Simulation summary

wolframite-type NbScO$_{4}$, zinc at the scandium position, 1/8 substitution
functional: HSE06
theoretical widest band gap in the vicinity of the Fermi level: 4.752 eV
theoretical E$_{LUMO}$ − E$_{HOMO}$: 0.153 eV
net spin magnetisation per cell: 1 μB
maximum spin magnetic moment on a single atom: 0.161 μB
experiment: NbScO4 (P2/c): optical gap = 4.8 eV (from a fit with excitons, not a Tauc plot, at room temperature, by diffuse reflectance, on a powder)

ZnMg$_{5}$O$_{6}$ (R32, no. 155), neutral antisite magnesium on the zinc sublattice, supercell size: 48 atoms
functional: HSE06
theoretical widest band gap in the vicinity of the Fermi level: 4.604 eV
theoretical E$_{LUMO}$ − E$_{HOMO}$: 4.604 eV

Cd$_{3}$Se$_{2}$Te (Fdd2, no. 43), neutral vacancy on the tellurium sublattice, supercell size: 24 atoms
functional: HISS
theoretical widest band gap in the vicinity of the Fermi level: 1.869 eV
theoretical E$_{LUMO}$ − E$_{HOMO}$: 1.869 eV

Mg4Zn3O7 (R3), Al substituting for Zn, 1 in 6
functional: TPSS
theoretical widest band gap in the vicinity of the Fermi level: 2.602 eV
theoretical E$_{LUMO}$ − E$_{HOMO}$: 0.000 eV

chalcopyrite AlCuS$_{2}$
functional: DD-r2SCANH
theoretical widest band gap in the vicinity of the Fermi level: 3.536 eV
theoretical E$_{LUMO}$ − E$_{HOMO}$: 3.536 eV
experiment: band gap = 3.45 eV

AgNi2GaF8 (Cmmm), neutral F vacancy (3-fold site), 24-atom cell
functional: Hartree-Fock
remark: doubtful
theoretical widest band gap in the vicinity of the Fermi level: 8.516 eV

Ga$_{4}$PAs$_{2}$Sb (P-42m, no. 111), neutral antisite phosphorus on the arsenic sublattice, supercell size: 32 atoms
functional: r2SCAN
theoretical widest band gap in the vicinity of the Fermi level: 0.547 eV
theoretical E$_{LUMO}$ − E$_{HOMO}$: 0.547 eV

Na$_{2}$KSbCl$_{6}$ (R3, no. 146), rubidium at the sodium position (site 1 of 2), 1/8 substitution
functional: HISS
theoretical widest band gap in the vicinity of the Fermi level: 4.930 eV
theoretical E$_{LUMO}$ − E$_{HOMO}$: 4.930 eV

rhombohedral TaBiBa$_{2}$O$_{6}$
functional: DD-RSH-CAM
theoretical widest band gap in the vicinity of the Fermi level: 4.318 eV
theoretical E$_{LUMO}$ − E$_{HOMO}$: 4.318 eV
experiment: TaBiBa2O6 (R-3): band gap = 3.2 eV (film, 40 nm, optical absorption)

AlSc$_{4}$YN$_{6}$ (P3m1, no. 156), tin at the scandium position (site 3 of 4), x_Sn = 25%
functional: HSE06
theoretical widest band gap in the vicinity of the Fermi level: 1.363 eV
theoretical E$_{LUMO}$ − E$_{HOMO}$: 0.000 eV

cubic elpasolite HoNaRb$_{2}$F$_{6}$
functional: HSE06
remark: doubtful
theoretical widest band gap in the vicinity of the Fermi level: 7.375 eV
theoretical E$_{LUMO}$ − E$_{HOMO}$: 7.375 eV

Zn$_{5}$Cd$_{3}$S$_{2}$Te$_{6}$ (Cm, no. 8), neutral oxygen interstitial defect, supercell size: 32 atoms
functional: evGW@r2SCAN
theoretical widest band gap in the vicinity of the Fermi level: 1.725 eV
theoretical E$_{LUMO}$ − E$_{HOMO}$: 1.725 eV

Sr$_{3}$SbBr$_{3}$ (Pm-3m, no. 221), neutral antisite antimony on the bromine sublattice, supercell size: 28 atoms
functional: vdW-DF-cx
remark: doubtful: the moment doesn't fit the electron count, so bands are partly filled on this k-mesh
theoretical widest band gap in the vicinity of the Fermi level: 1.174 eV
theoretical E$_{LUMO}$ − E$_{HOMO}$: 0.000 eV

zinc-blende InAs (F-43m, no. 216), hafnium at the indium position, 1/27 substitution
functional: HSE06
theoretical widest band gap in the vicinity of the Fermi level: 0.522 eV
theoretical E$_{LUMO}$ − E$_{HOMO}$: 0.000 eV
experiment: undoped InAs (sphalerite, F-43m): band gap = 0.36 eV (at Γ)

Zn$_{3}$HgMgTe$_{5}$ (R3m, no. 160), bismuth at the magnesium position, 1/4 substitution
functional: mTASK
theoretical widest band gap in the vicinity of the Fermi level: 1.343 eV
theoretical E$_{LUMO}$ − E$_{HOMO}$: 0.000 eV

B$_{5}$PAs$_{2}$Sb$_{2}$ (Imm2, no. 44), neutral oxygen interstitial defect, supercell size: 50 atoms
functional: HSE06
theoretical widest band gap in the vicinity of the Fermi level: 1.113 eV
theoretical E$_{LUMO}$ − E$_{HOMO}$: 1.113 eV

Ti$_{3}$Cu$_{2}$O$_{8}$ (C2/m, no. 12), zirconium at the titanium position (site 1 of 2), 1/6 substitution
functional: B3LYP
remark: not the ground state
theoretical widest band gap in the vicinity of the Fermi level: 3.038 eV
theoretical E$_{LUMO}$ − E$_{HOMO}$: 3.038 eV
net spin magnetisation per cell: 4 μB
maximum spin magnetic moment on a single atom: 0.733 μB

La3AlO6 (Cmc21), P substituting for O (site 3 of 4), 1 in 24
functional: GW (G₀W₀@HSE06)
remark: doubtful
theoretical widest band gap in the vicinity of the Fermi level: 2.564 eV

chalcopyrite AlAgTe$_{2}$, vanadium at the silver position, 1/8 substitution
functional: HSE06
theoretical widest band gap in the vicinity of the Fermi level: 0.839 eV
theoretical E$_{LUMO}$ − E$_{HOMO}$: 0.839 eV
net spin magnetisation per cell: 4 μB
maximum spin magnetic moment on a single atom: 3.189 μB
experiment: undoped AlAgTe2 (chalcopyrite, I-42d): band gap = 2.27 eV (direct)

AlRbS$_{2}$ (Ama2, no. 40), neutral antisite sulfur on the aluminum sublattice, supercell size: 48 atoms
functional: PBEsol
theoretical widest band gap in the vicinity of the Fermi level: 1.878 eV
theoretical E$_{LUMO}$ − E$_{HOMO}$: 0.349 eV

HgCd$_{2}$Mg$_{3}$S$_{6}$ (Cm, no. 8), gold at the cadmium position (site 2 of 2), 1/6 substitution
functional: DD-RSH-CAM
theoretical widest band gap in the vicinity of the Fermi level: 1.519 eV
net spin magnetisation per cell: 1 μB
maximum spin magnetic moment on a single atom: 0.310 μB

BiYO$_{3}$ (C2/c, no. 15), germanium at the bismuth position, 1/8 substitution
functional: DD-r2SCANH
theoretical widest band gap in the vicinity of the Fermi level: 3.146 eV
theoretical E$_{LUMO}$ − E$_{HOMO}$: 3.146 eV
net spin magnetisation per cell: 1 μB
maximum spin magnetic moment on a single atom: 0.340 μB
experiment: BiYO3 (defective fluorite-type cubic, Fm-3m): smallest direct gap = 3.6 eV (film, spectroscopic ellipsometry and optical transmission)

MoZrO$_{4}$ (I4$_{1}$/amd, no. 141), titanium at the zirconium position, 1/4 substitution
functional: HISS
theoretical widest band gap in the vicinity of the Fermi level: 3.088 eV
theoretical E$_{LUMO}$ − E$_{HOMO}$: 3.088 eV
net spin magnetisation per cell: 8 μB
maximum spin magnetic moment on a single atom: 1.451 μB

Nb2O5 (P-1), Ni substituting for Nb, 1 in 8
functional: PBEsol
remark: doubtful: it relaxed to a cell whose proportions differ from the given one's by over 8%
theoretical widest band gap in the vicinity of the Fermi level: 0.756 eV
theoretical E$_{LUMO}$ − E$_{HOMO}$: 0.000 eV
experiment: undoped Nb2O5 (amorphous): band gap = 3.4 eV

Al$_{4}$MgO$_{7}$ (C2/c, no. 15), neutral vacancy on the magnesium sublattice, supercell size: 48 atoms
functional: r2SCAN
theoretical widest band gap in the vicinity of the Fermi level: 4.456 eV
theoretical E$_{LUMO}$ − E$_{HOMO}$: 0.256 eV

Zn$_{7}$MgS$_{7}$Te (P1, no. 1), neutral vacancy on the sulfur sublattice (site 5 of 7), supercell size: 32 atoms
functional: HSE06
theoretical widest band gap in the vicinity of the Fermi level: 2.342 eV
theoretical E$_{LUMO}$ − E$_{HOMO}$: 2.342 eV

Al$_{2}$B$_{3}$N$_{5}$ (Imm2, no. 44), gallium at the boron position (site 2 of 2), x_Ga = 6.67%
functional: mTASK
theoretical widest band gap in the vicinity of the Fermi level: 4.505 eV
theoretical E$_{LUMO}$ − E$_{HOMO}$: 4.505 eV

chalcopyrite AlAgSe$_{2}$, phosphorus at the selenium position, 1/16 substitution
functional: r2SCAN+D4
theoretical widest band gap in the vicinity of the Fermi level: 1.389 eV
theoretical E$_{LUMO}$ − E$_{HOMO}$: 0.380 eV
experiment: undoped AlAgSe2 (chalcopyrite, I-42d): band gap = 2.55 eV

CuBa$_{2}$TeO$_{6}$ (C2/m, no. 12)
functional: r2SCAN
theoretical widest band gap in the vicinity of the Fermi level: 0.774 eV
theoretical E$_{LUMO}$ − E$_{HOMO}$: 0.720 eV

Al2PBi (I-42d), Si substituting for P, 1 in 8
functional: HSE06
theoretical widest band gap in the vicinity of the Fermi level: 1.237 eV
theoretical E$_{LUMO}$ − E$_{HOMO}$: 0.000 eV

Cd$_{2}$Mg$_{2}$S$_{3}$Se (Cm, no. 8), neutral vacancy on the magnesium sublattice (next to 3 S and 1 Se), supercell size: 32 atoms
functional: HSE06
theoretical widest band gap in the vicinity of the Fermi level: 1.085 eV
theoretical E$_{LUMO}$ − E$_{HOMO}$: 0.750 eV
net spin magnetisation per cell: 2 μB
maximum spin magnetic moment on a single atom: 0.323 μB

Pb5CdS3Se3 (Pmm2), neutral Pb vacancy (site 4 of 5), 24-atom cell
functional: DD-r2SCANH
theoretical widest band gap in the vicinity of the Fermi level: 0.955 eV
theoretical E$_{LUMO}$ − E$_{HOMO}$: 0.000 eV